DFT results

Calculations on YAl3O6 (#12) with RPBE yield a computed smallest direct gap of 4.643 eV.
With DFT-PBE, we obtain for L12 YAl3 (#221) a V/N of 19.3 A^3/atom.
With PBE+U, we obtain for RbGd2CuS4 (#63) a net magnetization of 0.00 μ_B/atom.
With DFT-r2SCAN, we obtain for ordered In0.75Ga0.25Te (#97) ((110)-plane biaxial strain: -1.5%) an E_strained − E_unstrained of 2.812 meV atom⁻¹ and a half-trace of the in-plane stress tensor (compression negative) of -0.928 GPa.
Calculations on a sheet of Sb2Te3 (-0.5% biaxial strain in its plane) with PET-OMAD-S+D3(BJ) (machine-learned potential) yield an E_strained − E_unstrained of 0.251 meV atom⁻¹ and an average in-plane stress σ2D (+ tensile, − compressive) of -0.270 N/m.
Calculations on MgZnHgTe3 (#44) (+2% (001) biaxial strain, out-of-plane dimension fixed) with DFT-r2SCAN yield an average electron effective mass of 0.09 m₀.
Calculations on HfZr2SnO8 (#115) with MACE-MPA-0 (machine-learned potential) (remark: without LO-TO splitting) yield a maximum zone-center phonon frequency (no LO-TO splitting) of 640 cm⁻¹.
Calculations on In6P3As2Sb (#156) ((0001)-plane biaxial strain: -1%) with MACE-MPA-0+D3(BJ) (machine-learned potential) yield a V/N of 27.8 A^3/atom.
Calculations on BaZrO2 (#160) with DFT-PBE yield a V/N of 21.0 A^3/atom.
With DFT-PBEsol, we obtain for a sheet of GeTe an ionisation energy of 4.06 eV.
Calculations on WMoCSi (#25) (+1% (100) biaxial strain, out-of-plane dimension fixed) with PET-OMAD-S (machine-learned potential) yield an E_strained − E_unstrained of 3.869 meV atom⁻¹ and a half-trace of the in-plane stress tensor (compression negative) of 4.650 GPa.
Calculations on CaAl2HfO6 (#155) (P = 2.5 GPa) with GLLB-SC yield a computed band gap of 6.79 eV.
With rev-vdW-DF2, we obtain for PbO (#36) (lattice parameters set to SnO values) a computed band gap of 1.58 eV. When unstrained PbO (α, P4/nmm) is measured, the band gap is 1.96 eV (direct).
With GW (G₀W₀@LDA), we obtain for ordered Ge0.5Si0.5O2 (#65) a computed smallest direct gap of 5.019 eV.
Calculations on LuRbTe2 (I4/mcm) with SevenNet-0 (machine-learned potential) (remark: without LO-TO splitting) yield a maximum zone-center phonon frequency (no LO-TO splitting) of 153 cm⁻¹.
With DFT-PBE, we obtain for K2CaC2O6 (R-3m) a V/N of 14.4 A^3/atom. As measured, K2CaC2O6 (R-3m) has a volume of 13.83 Å³/atom (diffraction).